DFT-r2SCAN gives hexagonal Ba3Ta2O3S4 (P6_3) a mean atomic volume of 23.3 Å³ per atom.
As measured, unstrained ZnS (16-layer polytype, P63mc) has a volume of 19.78 Å³/atom (diffraction). PET-OMat-S (machine-learned potential) gives 6H-zinc sulphide (P6_3mc) (ε_biax = +1% in the (10-10) plane) a mean atomic volume of 20.5 Å³ per atom.
DFT-r2SCAN gives Sn3Be2Se3Te2 (R3m) (at 4 GPa) a mean atomic volume of 23.4 Å³ per atom.
PET-OMat-S (machine-learned potential) gives stannite Cu2CdSnS4 (I-42m) (-1% uniaxial strain along [110]) a mean atomic volume of 21.6 Å³ per atom.
DFT-PBEsol predicts that Cd5Hg2STe6 (Cm) (+2.4% biaxial strain in the (001) plane) has a mean atomic volume of 33.1 Å³ per atom.
rev-vdW-DF2 predicts that tetragonal Ba2Li2STeF2 (P4mm) has a mean atomic volume of 22.0 Å³ per atom.
DFT-PBEsol predicts that V2Cr2Al5 (Immm) has a mean atomic volume of 13.8 Å³ per atom.
DFT-r2SCAN gives Sc2GaF9 (P-3m1) (-1.2% uniaxial strain along [0001]) a mean atomic volume of 15.4 Å³ per atom.